DFT results

| Crystal | Symmetry | Functional | Finite-temperature volume V at 300 K (DFT-PBEsol, vibrations included) [Å³ per atom] | experiment |
|---|---|---|---|---|
| YNiC | P42/mmc | PBEsol, at 300 K with vibrations | 14.89 | - |
| fluorite-type niobium dihydride | - | PBEsol, at 300 K with vibrations | 7.88 | volume = 7.92 Å³/atom (diffraction) |